DFT results

PbSnNb2O6 (P4/mmm), +2.4% biaxial strain in the (100) plane by DFT-PBE -> computed band gap 0.00 eV
matlockite-type BaFBr (P4/nmm, no. 129), +1.2% uniaxial strain along [110] by DFT-PBEsol -> computed band gap 4.68 eV; vs expt.: unstrained BaFBr (P4/nmm): optical gap = 7.6 eV (excitation spectrum threshold)
AlGaO3 (R-3c, no. 167), on the lattice of InAlO3 by DFT-PBE -> m_e* 0.25 m₀
SbGaN2 (P-4m2, no. 115) by DFT (LDA) -> theoretical density 6.436 g/cm3, mean NN distance 2.030 Å, a-axis length 3.303 Å, c 5.191 Å, mean bond length between the Sb site and its 4 nearest neighbours 2.272 Å
PtRhO4 (Pmmm, no. 47), +1.2% biaxial strain in the (001) plane by SevenNet-0 (machine-learned potential) -> strain energy 5.206 meV atom⁻¹, mean in-plane normal stress in the tension-positive convention 6.138 GPa
rock-salt CdTe (Fm-3m) by DFT-PBEsol (remark: doubtful) -> cell volume per atom 26.8 Å³/atom; vs expt.: CdTe (F-43m): volume = 34.01 Å³/atom (diffraction)
PbMgLi2 (P6_3/mmc, no. 194), -1.2% biaxial strain in the (10-10) plane by RPBE+SOC -> computed band gap 0.00 eV
LaTaN2O (Fmmm), -1% uniaxial strain along [010] by DFT-r2SCAN -> a-axis length 7.932 Å, lattice parameter b 7.952 Å, c 8.295 Å, theoretical density 9.239 g/cm3, mean NN distance 2.147 Å, shortest Ta–neighbor distance in the first coordination shell 2.044 Å
Ga2Mg3Pt3 (Pmm2, no. 25) by DFT-PBE -> mean density of states in a window of roughly ±0.2 eV centred on E_F 0.413 states/eV per atom
cadmium sulfide (P-6m2, no. 187) by DFT (LDA) -> mean density of states in a window of roughly ±0.4 eV centred on E_F 0.240 states/eV per atom
TiPtSi2 (Pmn2_1, no. 31) by PET-OMat-S (machine-learned potential) (remark: without LO-TO splitting) -> highest Γ-point phonon frequency 380 1/cm
GeSb2SeTe3, two-dimensional crystal by DFT-PBEsol (remark: doubtful) -> valence band maximum below the vacuum level 4.72 eV
AlGaSc2O6 (Cm, no. 8) by DFT (LDA) -> θ_D from the mean sound velocity 595.4 K
SrCaTi2O6 (Cmmm) by DFT-r2SCAN -> theoretical density 4.573 g/cm3, mean NN distance 2.066 Å, a-axis length 7.660 Å, lattice parameter b 7.747 Å, c 3.909 Å, mean bond length between the Ti site and its 6 nearest neighbours 1.951 Å
SnCsClI2 (Pmmm, no. 47), -0.5% uniaxial strain along [010] by DFT-HSE06 -> computed band gap 2.36 eV
GeZrTi2O8 (Cmm2, no. 35), on the lattice of HfZrTi2O8 by DFT-r2SCAN -> computed band gap 1.93 eV